1. InS (Pnnm), Ti substituting for In, 25% Ti: HSE06 (remark: doubtful) computed width of the largest electronic gap close to EF 0.889 eV; vs lab value: undoped InS (Pnnm): band gap 1.9 eV (single crystal, 300 K, optical measurements)
2. α-NiMoO4 (C2/m), W substituting for Mo (site 1 of 2), 12.5% W: HSE06 lattice constant a 9.602 Å, lattice parameter b 8.783 Å, unit-cell parameter c 7.642 Å, average nearest-neighbor distance at the 4-coordinate dopant site 1.818 Å, volume change per atom 0.102 %
3. monoclinic Cd4SnSe5 (C2/m), neutral Sn-on-Se antisite (Sn_Se) (site 1 of 3), supercell size: 30 atoms: LDA mean density of states in a window of roughly ±0.4 eV centred on EF 0.193 states/eV per atom
4. trigonal NbW3S7Se (P3m1), Sb-for-S substitution (Sb_S) (site 6 of 7), 1-in-21 replacement: rev-vdW-DF2 mean density of states in a window of roughly ±0.4 eV centred on EF 0.359 states/eV per atom
5. rhombohedral Ba2PtCu (R3m), Zr-for-Ba substitution (Zr_Ba) (site 1 of 2), 1-in-14 replacement: GGA-PBEsol mean density of states in a window of roughly ±0.4 eV centred on EF 0.768 states/eV per atom
6. monoclinic Ga3Al5As8 (Cm), neutral As-on-Ga antisite (As_Ga) (site 2 of 2), 64-site supercell, all Δμ = 0 relative to the elemental phases: r²SCAN+SOC (remark: doubtful: it includes the strain energy of another functional's geometry) defect formation enthalpy ΔHf 2.36 eV
7. trigonal TiNb2Ru3 (P-3m1): vdW-DF3-opt2 (remark: doubtful: it includes the strain energy of another functional's geometry) formation enthalpy -0.36 eV/atom
8. cubic PtCu3 (Pm-3m), Cr-for-Cu substitution (Cr_Cu), 1-in-24 replacement: GGA-PBEsol substitutional energy 0.44 eV
9. SrRuFeO6 (P312), (11-20) surface, 5.0 Å film: GGA-PBEsol VBM depth below vacuum 5.55 eV
10. (11-20)-oriented hexagonal NiSn surface (P6_3/mmc), 13.7 Å thick film: GGA-PBEsol computed energy gap 0.00 eV
11. Pd8AuIn2 (C2/m): PET-MAD-S 1.6 (machine-learned potential) lowest zone-center optical phonon frequency (negative if imaginary) 75.12 cm⁻¹
12. cubic Nb3Ir (Pm-3n), Rh-for-Nb substitution (Rh_Nb), 1-in-24 replacement: optB86b-vdW mean density of states in a window of roughly ±0.4 eV centred on EF 0.805 states/eV per atom
13. Ba4Mg3Ag (P4/mmm): r²SCAN formation enthalpy -0.09 eV/atom
14. NbVO5 (Pnma), Ge substituting for Nb, 1 in 4: WC computed width of the largest electronic gap close to EF 1.955 eV, computed energy gap between occupied and unoccupied states 0.000 eV
15. GaAl2P3 (Pmm2), Pb substituting for Al (site 2 of 3), 1 in 8: HSE06 computed width of the largest electronic gap close to EF 1.155 eV, computed energy gap between occupied and unoccupied states 0.000 eV
16. tetragonal MgLa2Ni3Sb4 (P-4m2), neutral Sb interstitial (Sb_i), supercell size: 30 atoms: HSE06 mean density of states in a window of roughly ±0.4 eV centred on EF 0.314 states/eV per atom